First-principles data

GGA-PBE gives Fe₃Rh₂₀B₆ (space group No. 225) a V/N of 12 A^3/atom.

GGA-PBEsol predicts that CdZn₂Te₃ (space group No. 119) has a V/N of 30 A^3/atom.

GGA-PBE predicts that GaAlNSb (space group Pmm2) has a V/N of 19 A^3/atom.

CHGNet 0.3.0 (machine-learned potential) gives PbZr₃O₄F₆ (space group No. 225) (under biaxial strain of -1.5% in the (001) plane) a V/N of 12 A^3/atom.

GGA-PBE predicts that PtSeTe (space group No. 156) ([112̄0] axis strained uniaxially by +1.2%) has a V/N of 24 A^3/atom.

r²SCAN predicts that In₂AlGaP₃As (space group No. 25) has a V/N of 24 A^3/atom.

GGA-PBE gives cubic GeTe (space group Fm-3m) a V/N of 27 A^3/atom. Experiment gives it a volume of 27.16 Å³/atom (diffraction).

PET-OMAD-S+D3(BJ) (machine-learned potential) predicts that ordered WSe₁.₂₅Te₀.₇₅ (space group No. 156) (under biaxial strain of -3.6% in the (0001) plane) has a V/N of 19 A^3/atom.